When triclinic Si3Ge5 in P1 is calculated with PBEsol, the crystallographic density D_x is 4.694 g/cm3, the average nearest-neighbour interatomic distance is 2.402 Å, the lattice parameter along the a axis is 5.894 Å, the lattice constant b is 5.903 Å, the length of lattice vector c is 5.905 Å and the average distance from Si to its 4 nearest neighbors is 2.417 Å.

We ran PBEsol on Ag2Ga2SeS3 in C2 and found that its crystallographic density D_x is 5.073 g/cm3, its average nearest-neighbour interatomic distance is 2.356 Å, its lattice parameter along the a axis is 12.03 Å, its lattice constant b is 5.666 Å, its length of lattice vector c is 5.765 Å and its lattice parameter β (conventional cell) is 118.0 °.

When Mg3In2SiO8 in Cm is calculated with PBE, the crystallographic density D_x is 4.644 g/cm3, the average nearest-neighbour interatomic distance is 1.923 Å, the lattice parameter along the a axis is 16.97 Å, the lattice constant b is 3.314 Å, the length of lattice vector c is 5.866 Å and the lattice parameter β (conventional cell) is 96.31 °.

We ran r2SCAN on tetragonal SiC3 in P-4m2 and found that its crystallographic density D_x is 3.328 g/cm3, its average nearest-neighbour interatomic distance is 1.693 Å, its average distance from C to its 4 nearest neighbors is 1.708 Å and its average distance from Si to its 4 nearest neighbors is 1.823 Å.

When RbSrCl3 in Cmcm is calculated with PBE, the crystallographic density D_x is 2.777 g/cm3, the average nearest-neighbour interatomic distance is 2.981 Å, the lattice parameter along the a axis is 4.335 Å, the lattice constant b is 14.42 Å, the length of lattice vector c is 10.70 Å and the average distance from Rb to its 8 nearest neighbors is 3.486 Å.

When orthorhombic Co3W in Pmmm is calculated with PBEsol, the crystallographic density D_x is 13.07 g/cm3, the average nearest-neighbour interatomic distance is 2.443 Å and the average distance from Co to its 8 nearest neighbors is 2.484 Å.

We ran PBEsol on YSc4AlGaN7 in Cm and found that its crystallographic density D_x is 4.948 g/cm3, its average nearest-neighbour interatomic distance is 2.128 Å, its lattice parameter along the a axis is 10.51 Å, its lattice constant b is 3.176 Å, its length of lattice vector c is 9.360 Å and its lattice parameter β (conventional cell) is 95.12 °.

We ran PBE on Sn3SiO8 in C2 and found that its crystallographic density D_x is 3.978 g/cm3, its average nearest-neighbour interatomic distance is 1.834 Å, its lattice parameter along the a axis is 7.247 Å, its lattice constant b is 7.245 Å, its length of lattice vector c is 8.145 Å and its lattice parameter β (conventional cell) is 90.51 °.

When cubic BiNb3 in Pm-3n is calculated with PBE, the crystallographic density D_x is 10.44 g/cm3, the average nearest-neighbour interatomic distance is 2.766 Å, the lattice parameter along the a axis is 5.373 Å and the average distance from Bi to its 12 nearest neighbors is 3.003 Å. Experiment gives BiNb3 (Pm-3n) a = 5.32 Å (powder).

We ran r2SCAN on spinel Al2CdS4 and found that its crystallographic density D_x is 3.584 g/cm3, its average nearest-neighbour interatomic distance is 2.442 Å, its lattice parameter along the a axis is 10.30 Å and its average distance from S to its 4 nearest neighbors is 2.448 Å. When it is measured, the density is 3.65 g/cm³ (spinel, metastable high-pressure phase, X-ray density) and a = 10.24 Å (spinel, metastable high-pressure phase).

When Fe3Mo in Fm-3m is calculated with PBE, the crystallographic density D_x is 8.733 g/cm3, the average nearest-neighbour interatomic distance is 2.534 Å, the lattice parameter along the a axis is 5.852 Å, the average distance from Mo to its 8 nearest neighbors is 2.534 Å and the average distance from Fe to its 8 nearest neighbors is 2.534 Å.

When orthorhombic GaIn3As2Sb2 in Fmm2 is calculated with PBE, the crystallographic density D_x is 5.351 g/cm3, the average nearest-neighbour interatomic distance is 2.641 Å, the lattice parameter along the a axis is 8.889 Å, the lattice constant b is 8.939 Å, the length of lattice vector c is 12.62 Å and the average distance from In to its 4 nearest neighbors is 2.774 Å.